Calculated properties

At the r2SCAN+rVV10 level, tetragonal BiGa₄InSb₄ (I4̄) shows a heat of formation of -0.2 eV atom⁻¹. At the r²SCAN level, CsLiAs2O6 (P1) shows a heat of formation of -1.7 eV atom⁻¹. At the PBE level, rhombohedral Ga₂TeU₂ (R3̄m) shows a heat of formation of -0.3 eV atom⁻¹. At the r2SCAN+D4 level, triclinic N₂S₃O·H₂O (P1) shows a heat of formation of -0.3 eV atom⁻¹. At the PBE level, hexagonal Al₃GdO₆ (P6₃/m) shows a heat of formation of -3.0 eV atom⁻¹. Measurements on RbBF4 (Pnma) find a formation enthalpy of -1880 kJ/mol (298.15 K, National Bureau of Standards critical evaluation of thermochemical measurements). According to PBE, cubic rubidium tetrafluoroborate (F4̄3m) has a heat of formation of -3.0 eV atom⁻¹. At the r2SCAN+D4 level, monoclinic CuSe₂Y (P2₁/c) shows a heat of formation of -1.4 eV atom⁻¹. Experimentally, CdTe (F-43m) has a formation enthalpy of -102.6 kJ/mol, or -0.5317 eV/atom (298 K). According to PBE, zincblende cadmium telluride (F4̄3m) has a heat of formation of -0.5 eV atom⁻¹. According to r²SCAN, cubic Fe₄PrY (F4̄3m) has a heat of formation of 0.1 eV atom⁻¹. According to r²SCAN, Sr2Cu2CoO2Se2 (I4/mmm) has a heat of formation of -1.5 eV atom⁻¹. At the r2SCAN+U+rVV10 level, tetragonal Mg₄Ni₃O₈ (I4/mmm) shows a heat of formation of -2.1 eV atom⁻¹. At the r2SCAN+rVV10 level, tetragonal GaO₄Ru (I4₁md) shows a heat of formation of -1.5 eV atom⁻¹. At the r²SCAN level, monoclinic AcO₄Ta (P2/c) shows a heat of formation of -3.5 eV atom⁻¹. According to r²SCAN, TlLaO3 (P21/m) has a heat of formation of -2.2 eV atom⁻¹. At the rev-vdW-DF2 level, alpha-zirconium nitride chloride shows a heat of formation of -2.0 eV atom⁻¹. According to PBE, hexagonal CeSiZn (P6₃/mmc) has a heat of formation of -0.6 eV atom⁻¹. According to r2SCAN+rVV10, triclinic CuO₆RbRu₂ (P1̄) has a heat of formation of -1.2 eV atom⁻¹. According to HSE06, trigonal HfNa₂O₈PbSi₂ (P3̄m1) has a heat of formation of -2.6 eV atom⁻¹. According to HSE06, trigonal barium cadmium tantalate (P3̄m1) has a heat of formation of -2.9 eV atom⁻¹. According to HSE06+D3, triclinic C₃H₃S₂I (P1̄) has a heat of formation of 0.1 eV atom⁻¹. According to r2SCAN+U, triclinic CoCuF₆Mn (P1) has a heat of formation of -2.4 eV atom⁻¹. According to r²SCAN, NaBaIrH6 (F-43m) has a heat of formation of -0.6 eV atom⁻¹. According to HSE06, orthorhombic F₄NaTl (Cmmm) has a heat of formation of -2.2 eV atom⁻¹. At the r²SCAN level, Li2NiZrO4 (I-4m2) shows a heat of formation of -2.5 eV atom⁻¹.